Calculated properties

compound & space group & case & functional & result & observed \\
\hline
MgSi(PO$_{4}$)$_{2}$ & C2, #5 & no spin & r2SCAN meta-GGA & bulk modulus K 15 GPa & - \\
Ba$_{2}$CaB$_{6}$O$_{12}$ & R$\bar{3}$m, #166 & - & G0W0 from r²SCAN & offset of the lowest direct bandgap above the fundamental bandgap in one-shot GW before excitonic corrections 0.11 eV & - \\
Mo$_{4}$O$_{9}$ & P3m1, #156 & - & HSE06 hybrid DFT & theoretical bandgap 2.2 eV & - \\
SrV$_{8}$O$_{20}$ & P2, #3 & - & r²SCAN+U & V/N 14 Å³/atom & - \\
trigonal Mg$_{3}$Sb$_{2}$ & - & - & r²SCAN+rVV10 & V/N 26 Å³/atom & volume 26.18 Å³/atom (diffraction) \\
Ba$_{3}$Zr$_{2}$Os$_{2}$O$_{12}$ & P$\bar{4}$m2, #115 & - & r2SCAN meta-GGA & maximum local magnetic moment 1.25 Bohr magnetons; magnetic polarization J 0.00 T; energy of the lowest non-ferromagnetic order relative to the ferromagnetic state -120 meV per magnetic atom & - \\
LiCa$_{2}$Zn & Amm2, #38 & - & r2SCAN meta-GGA & heat of formation -0.1 eV atom⁻¹ & - \\
MgGaBiTe & Pmm2, #25 & - & r²SCAN+rVV10 & D$_{calc}$ 5.51 g/cm³; decomposition energy ΔE$_{d}$ (compound minus competing phases) 36 meV per atom; E$_{coh}$ 2.95 eV atom⁻¹; Fermi-level density of states 0.00 per eV per atom & - \\
CoAlSi$_{2}$ & I$\bar{4}$m2, #119 & - & r2SCAN meta-GGA & V/N 14 Å³/atom & - \\
Ti$_{3}$Pt$_{3}$ZnSb$_{2}$ & Imm2, #44 & - & r2SCAN meta-GGA & theoretical bandgap 0.7 eV & - \\
MnV2O4 & I41/amd & start: HSE06 & spin-polarised G0W0 from HSE06 (with PBE+U's spin-orbit coupling added) & QP band gap E$_{g}$ (G0W0/HSE06, with SOC) 3.06 eV; conduction-band-edge exchange splitting ΔE$_{ex}$ (G₀W₀/HSE06 + SOC) 0.13 eV; offset of the lowest unoccupied d level above the conduction band edge from HSE06-based G₀W₀ including spin-orbit coupling 0.00 eV & - \\
Ru$_{2}$Si & Pnma, #62 & - & r2SCAN meta-GGA & total magnetic moment per atom 0.0 Bohr magnetons per atom & - \\
TlPt$_{2}$S$_{3}$ & P$\bar{3}$m1, #164 & - & r²SCAN+rVV10 & D$_{calc}$ 8.98 g/cm³; decomposition energy ΔE$_{d}$ (compound minus competing phases) -34 meV per atom; E$_{coh}$ 4.50 eV atom⁻¹ & - \\
KOsF6 & R-3 & - & r²SCAN+rVV10 & current spin polarization along the optimal direction 0.0 %; maximum altermagnetic splitting ΔE$_{max}$ 0.00 eV; average AM spin splitting 0.000 eV & - \\
CrVN$_{2}$ & P6$_{3}$/mmc, #194 & - & r2SCAN meta-GGA & maximum local magnetic moment 2.10 Bohr magnetons; energy of the lowest non-ferromagnetic order relative to the ferromagnetic state -415.4 meV per magnetic atom & - \\
NaY$_{5}$S$_{8}$ & I$\bar{4}$, #82 & - & r2SCAN meta-GGA & D$_{calc}$ 4.13 g/cm³; E$_{coh}$ 5.52 eV atom⁻¹ & - \\
InAlTeO$_{6}$ & P312, #149 & - & r2SCAN meta-GGA & heat of formation -2.0 eV atom⁻¹ & - \\
Cs$_{2}$CuTaS$_{4}$ & C2, #5 & - & r²SCAN+rVV10 & heat of formation -1.3 eV atom⁻¹ & - \\
SbTeI & C2/m, #12 & - & r²SCAN+D4 & V/N 36 Å³/atom & volume 34.63 Å³/atom (diffraction) \\
Tm(OH)$_{3}$ & Cc, #9 & - & optB86b-vdW & heat of formation -2.0 eV atom⁻¹ & - \\
BiPtI & P4$_{2}$/mmc, #131 & - & r²SCAN+rVV10 & theoretical bandgap 0.0 eV & - \\
Cs10Pd3Pt2 & Immm & - & GGA-PBE & V/N 49 Å³/atom & - \\
Mo$_{2}$PtB$_{2}$ & Immm, #71 & - & GGA-PBE & bulk modulus K 286 GPa & - \\
KMnF$_{4}$ & R$\bar{3}$, #148 & - & r2SCAN meta-GGA & V/N 15 Å³/atom & KMnF4 (P21/c): volume 14.23 Å³/atom (diffraction) \\